Calculated properties

Compound, Symmetry, Case, Functional, Remark, Highest optical phonon frequency at Γ [cm⁻¹], expt.
AlBPSb, R3m, -, DFT (PBEsol), without LO-TO splitting, 674, -
SrCaPtCu intermetallic, F-43m, on the lattice of SrCaPtAu, DFT (PBEsol), without LO-TO splitting, 176, -
HgSc2Se4, P-42m, on the lattice of HgGa2Se4, DFT (r2SCAN), without LO-TO splitting, 323, -
iron nickel telluride (FeNi2Te4), C2/m, at 2.5 GPa, DFT (r2SCAN), without LO-TO splitting, 220, -
rubidium sodium magnesium phosphide (RbNaMg2P2), P4mm, -, PET-MAD-S 1.6 (machine-learned potential), without LO-TO splitting, 351, -
gamma-InSe, R3m, at 2 GPa, r2SCAN+D3(BJ), without LO-TO splitting, 238, "InSe (gamma (layered), R3m) at ambient pressure: highest zone-centre phonon = 227 cm⁻¹ (Raman)"
Cd2ZnS2Te, Imm2, -, Stillinger-Weber (force field), without LO-TO splitting, 423, -
S4Te2Zr3, P-3m1, +1% biaxial strain in the (0001) plane, rVV10, without LO-TO splitting, 297, -
barium vanadium oxide (Ba2V3O9), P21, +1.5% uniaxial strain along [001], DFT (PBEsol), without LO-TO splitting, 909, -
tungsten selenide (WSe3), P21/c, -, PET-MAD-S 1.6 (machine-learned potential), doubtful; without LO-TO splitting, 289, -
lead zinc sulfide (PbZnS2), Pmn21, -, hybrid DFT (HSE06), without LO-TO splitting, 330, -
TiPtCu, P4/nmm, -, DFT (r2SCAN), without LO-TO splitting, 286, -
InSeI, C2/m, -, SevenNet-l3i5+D3(BJ) (machine-learned potential), doubtful: it relaxed to a cell whose proportions differ from the given one's by over 8%; without LO-TO splitting, 208, -
HP-LaPdSn, -, +3% uniaxial strain along [11-20], CHGNet 0.3.0 (machine-learned potential), without LO-TO splitting, 101, -
ordered In0.25Ga0.75Sb, R3m, -, DFT-LDA, without LO-TO splitting, 221, -
barium germanide (BaGe2), P-3m1, -, MACE-MPA-0 (machine-learned potential), without LO-TO splitting, 170, -
Nb2Mo3 intermetallic, R-3m, -, DFT (PBEsol), without LO-TO splitting, 247, -
B2BaO6SrZn, Cm, -, DFT (r2SCAN), without LO-TO splitting, 1243, -
lanthanum yttrium molybdenum nitride (LaYMo2N6), Amm2, "-2.25% biaxial strain in the (010) plane, other dimensions held", DFT (r2SCAN), without LO-TO splitting, 965, -
scandium iodide (ScI3), R-3, +1.5% biaxial strain in the (0001) plane, r2SCAN+D3(BJ), without LO-TO splitting, 250, -
vacancy-ordered double perovskite Br6Cs2Zr, -, on the lattice of Rb2ZrBr6, r2SCAN+D3(BJ), without LO-TO splitting, 231, -
Nb3CoMo4 intermetallic, P4/mmm, -, DFT (r2SCAN), without LO-TO splitting, 258, -
InAl3P4, Cm, -, PET-OMAD-S (machine-learned potential), without LO-TO splitting, 435, -
B2BaO6Y, R-3, -, DFT (r2SCAN), without LO-TO splitting, 1249, -